Simulation summary

## BrFeO$_5$Te$_2$ (P2$_1$/c)
r2SCAN results
longitudinal velocity of sound: 3.36 km s⁻¹
transverse sound velocity: 1.86 km s⁻¹
Debye temperature θ$_D$: 229 K

## body-centered tetragonal In
RPBE results
longitudinal velocity of sound: 2.34 km s⁻¹
transverse sound velocity: 0.785 km s⁻¹
Debye temperature θ$_D$: 85.6 K
experiment: longitudinal speed of sound = 2.5 km/s, transverse speed of sound = 0.74 km/s (293 K), Debye temperature = 108 K

## B1 SY
optB86b-vdW results
longitudinal velocity of sound: 5.79 km s⁻¹
transverse sound velocity: 3.08 km s⁻¹
Debye temperature θ$_D$: 347 K
experiment: longitudinal speed of sound = 5.794 km/s (single crystal, isotropic average of ultrasonic single-crystal elastic constants), transverse speed of sound = 3.181 km/s (single crystal, isotropic average of ultrasonic single-crystal elastic constants), Debye temperature = 358 K (single crystal, calorimetric, low-temperature specific heat)

## NaBrO3 (sodium bromate) (P213, No. 198)
r2SCAN results
longitudinal velocity of sound: 4.18 km s⁻¹
transverse sound velocity: 2.38 km s⁻¹
Debye temperature θ$_D$: 321 K
experiment: longitudinal speed of sound = 3.945 km/s (cubic, single crystal, 300 K, Hill average of single-crystal constants, adiabatic, ultrasonic pulse), transverse speed of sound = 2.236 km/s (cubic, single crystal, 300 K, Hill average of single-crystal constants, adiabatic, ultrasonic pulse), Debye temperature = 300 K (300 K, from elastic constants, Hill average from single-crystal elastic constants, ultrasonic pulse)

## rutile O$_2$Sn (P4$_2$/mnm)
optB88-vdW results
longitudinal velocity of sound: 6.63 km s⁻¹
transverse sound velocity: 3.56 km s⁻¹
Debye temperature θ$_D$: 497 K
experiment: longitudinal speed of sound = 7.14 km/s (rutile, polycrystal), transverse speed of sound = 3.84 km/s (rutile), Debye temperature = 570 K

## CsCl-type BrTl
r²SCAN+D3 results
longitudinal velocity of sound: 2.30 km s⁻¹
transverse sound velocity: 1.23 km s⁻¹
Debye temperature θ$_D$: 130 K
experiment: longitudinal speed of sound = 2.133 km/s (CsCl type, single crystal, 293 K, Hill average of single-crystal constants, ultrasonic pulse), transverse speed of sound = 1.096 km/s (CsCl type, single crystal, 298 K, Hill average of single-crystal constants, ultrasonic pulse), Debye temperature = 115 K

## alunite (Al$_3$H$_6$KO$_{14}$S$_2$)
BEEF-vdW results
longitudinal velocity of sound: 6.33 km s⁻¹
transverse sound velocity: 3.99 km s⁻¹
Debye temperature θ$_D$: 587 K

## AlB2-type TaB2 (P6/mmm)
r²SCAN+rVV10 results
longitudinal velocity of sound: 6.97 km s⁻¹
transverse sound velocity: 4.12 km s⁻¹
Debye temperature θ$_D$: 649 K
experiment: Debye temperature = 452 K (calorimetric, low temperature, acoustic modes only convention, low-temperature heat capacity)

## c-BP
MS2 results
longitudinal velocity of sound: 11.7 km s⁻¹
transverse sound velocity: 7.70 km s⁻¹
Debye temperature θ$_D$: 1107 K
experiment: Debye temperature = 985 K

## 1T-NiTe2 (P-3m1)
PBE+D3 results
remark: D3 may have made this false
longitudinal velocity of sound: 3.83 km s⁻¹
transverse sound velocity: 2.11 km s⁻¹
Debye temperature θ$_D$: 246 K

## HfRh (Pm-3m)
AM05 results
longitudinal velocity of sound: 4.04 km s⁻¹
transverse sound velocity: 1.28 km s⁻¹
Debye temperature θ$_D$: 151 K
experiment: HfRh (phase not stated): Debye temperature = 270 K (calorimetric, annealed 3 h at 1600 C)

## B$_6$Y (Pm$\bar{3}$m)
RPBE results
longitudinal velocity of sound: 8.54 km s⁻¹
transverse sound velocity: 4.52 km s⁻¹
Debye temperature θ$_D$: 626 K
experiment: Debye temperature = 706 K (CaB6-type cubic, single crystal, calorimetric, low-temperature specific heat)

## hexagonal InSc$_3$
revPBE+D3 results
longitudinal velocity of sound: 5.27 km s⁻¹
transverse sound velocity: 3.13 km s⁻¹
Debye temperature θ$_D$: 368 K
experiment: Debye temperature = 343 K (from elastic constants, sound velocity)

## rock-salt AgBr (Fm-3m)
PBEsol results
longitudinal velocity of sound: 3.12 km s⁻¹
transverse sound velocity: 1.24 km s⁻¹
Debye temperature θ$_D$: 144 K
experiment: longitudinal speed of sound = 3.06 km/s (low temperature, LA phonon velocity near zone centre), Debye temperature = 140 K (calorimetric, Debye fit near T = 0.3 theta)

## hexagonal Pd$_2$Si
r²SCAN+D3 results
longitudinal velocity of sound: 5.40 km s⁻¹
transverse sound velocity: 2.47 km s⁻¹
Debye temperature θ$_D$: 335 K
experiment: Debye temperature = 337 K (calorimetric, low-temperature specific heat)

## Magnéli phase O$_7$V$_4$
rVV10 results
longitudinal velocity of sound: 8.23 km s⁻¹
transverse sound velocity: 4.25 km s⁻¹
Debye temperature θ$_D$: 649 K
experiment: Debye temperature = 729 K